Simulation summary

trigonal LaAgOS in P3m1 by PBEsol (remark: doubtful: the gap is so narrow that the bands may be crossed or inverted) => calculated band gap 0.1 eV
Cu by PBE => bulk modulus 140 GPa [experiment: bulk modulus 133 GPa (typical textbook value)]
monoclinic HfZrTi2Si4 (hafnium zirconium titanium silicide) in Pm, biaxial ε_∥ = +1.5%, (010) plane by PBEsol => lattice constant a 5.198 Å, lattice constant b 3.658 Å, lattice constant c 6.811 Å, density 6.126 g/cm³, mean distance to the nearest neighbour 2.534 Å, shortest distance from Hf to its first shell of neighbours 2.644 Å
monoclinic NbMo3N4 (niobium molybdenum nitride) in C2/m, biaxial ε_∥ = -0.5%, (010) plane by r2SCAN => density of states within about 0.4 eV of the Fermi level 0.430 states/eV per atom
monoclinic In2GaAlS6 (indium gallium aluminum sulfide) in Cm, biaxial ε_∥ = +1%, (010) plane by PBEsol => volume 22 Å³/atom
orthorhombic Li2GeS3 in Cmc21 by rSCAN => formation energy -1.0 eV/atom
trigonal MgZn3O4 (magnesium zinc oxide) in P3m1 by PBE+D3(BJ) => hole mass (harmonic mean over directions) 0.680 m_e
rhombohedral K3CO3F in R-3c by LDA => calculated smallest direct gap 3.526 eV
InGaAlN3 in Cc by LDA (remark: doubtful: it includes the strain energy of another functional's geometry) => energy relative to the Cm order with 71% unlike pairs -0.536 meV/atom
monoclinic HfNbSiGeO8 in Cm by MACE-MPA-0 (machine-learned potential) => volume 12 Å³/atom
Bi2Se3 (bismuth selenide), atomically thin sheet by LAK => electron affinity 4.9 eV
hexagonal Ba3AsBi in P63/mmc by PBE => volume 44 Å³/atom
orthorhombic NiCuO4 (nickel copper oxide) in Amm2 by LDA => volume 9 Å³/atom
Ag2Se in Cmce by r2SCAN (remark: doubtful: it relaxed to a cell whose proportions differ from the given one's by over 8%) => density of states within about 0.4 eV of the Fermi level 0.057 states/eV per atom, shear modulus (Hill average) 6.57 GPa, Young's modulus (Hill average) 19.08 GPa, energy relative to the Cmcm structure 22.90 meV/atom, Poisson's ratio (Hill average) 0.451, longitudinal speed of sound in a polycrystal 3.067 km/s
PbCaSb4O12 in P-31m, +2% uniaxial strain along [1-100] by HSE06@PBE => calculated band gap 3.6 eV
rhombohedral SnSi7 (tin silicide) in R3, at p = 6 GPa by PET-OMat-S (machine-learned potential) => volume 18 Å³/atom
orthorhombic IrPdSi2 (iridium palladium silicide) in Pmc21 by LDA => density of states within about 0.2 eV of the Fermi level 0.205 states/eV per atom
orthorhombic YGaAlN3 (yttrium gallium aluminum nitride) in Imm2 by PBE => formation energy -0.8 eV/atom
trigonal Ga2NAs in P3m1, +1% (10-10) biaxial strain, out-of-plane dimension fixed by PBE => mean distance to the nearest neighbour 2.126 Å, shortest distance from Ga to its first shell of neighbours 1.981 Å, longest distance from Ga to its first shell of neighbours 2.180 Å
cubic In3AlP4 (indium aluminum phosphide) in P-43m, biaxial ε_∥ = -2.4%, (001) plane by PBE => electron effective mass 0.10 m_e
Ba3Zr2SnO9 in Cmmm, at 10 GPa by r2SCAN => calculated band gap 4.4 eV
trigonal Ge3SiC2 in P3m1 by PBEsol (remark: doubtful: it includes the strain energy of another functional's geometry) => formation energy 0.4 eV/atom
rock-salt InN in Fm-3m, started as rocksalt by PBE => density of states within about 0.4 eV of the Fermi level 0.039 states/eV per atom, energy relative to the zinc blende structure 204.5 meV/atom
trigonal SnSi3 (tin silicide) in P3m1, biaxial ε_∥ = +0.8%, (0001) plane by r2SCAN => calculated smallest direct gap 0.248 eV
cubic CrS2 (chromium sulfide) in Pa-3 by PBEsol => volume 15 Å³/atom
SnSi5Ge6 in Pm by PET-OMAD-S (machine-learned potential) => elastic Debye temperature 352.5 K
WC-type NbN, biaxial ε_∥ = +0.75%, (11-20) plane by SevenNet-l3i5 (machine-learned potential) => volume 11 Å³/atom [experiment: unstrained NbN (P-6m2): volume 10.44 Å³/atom (diffraction)]
bcc Fe by MEAM (force field) => shear modulus (Hill average) 86.81 GPa, Young's modulus (Hill average) 223.2 GPa, elastic constant C11 243.2 GPa, elastic constant C12 138.6 GPa, elastic constant C44 121.9 GPa [experiment: shear modulus 81 GPa (bcc), Young's modulus 206 GPa (ferrite), C11 230 GPa (α, single crystal, 298 K), C12 135.44 GPa (α, single crystal, 300 K, adiabatic), C44 116 GPa (bcc, 250 K)]
rhombohedral NiO (nickel oxide) in R-3m, +3% axial strain in the [11-20] direction by PBEsol => lattice constant c 6.998 Å, density 7.043 g/cm³, mean distance to the nearest neighbour 2.050 Å, shortest distance from Ni to its first shell of neighbours 2.050 Å, longest distance from Ni to its first shell of neighbours 2.074 Å, mean transverse strain -1.111 % [experiment: unstrained NiO (low-temperature rhombohedral, R-3m): a = 2.954, c = 7.236 Å; unstrained NiO (trigonal, R-3m): density 6.79 g/cm³ (296 K, X-ray density)]
rocksalt HfC by PBEsol => Poisson's ratio (Hill average) 0.197, longitudinal speed of sound in a polycrystal 6.299 km/s, transverse speed of sound in a polycrystal 3.868 km/s, elastic Debye temperature 552.0 K [experiment: Poisson's ratio 0.166 (polycrystal, 95% dense, 298 K), Debye temperature 553 K (from elastic constants, per gram-atom basis, average or preferred value)]
orthorhombic TiFeCoNi intermetallic in Pmm2 by MACE-MPA-0 (machine-learned potential) => bulk modulus 169 GPa
trigonal GeSi2 in P-3m1, biaxial ε_∥ = -1%, (0001) plane by GFN1-xTB (tight binding) => volume 22 Å³/atom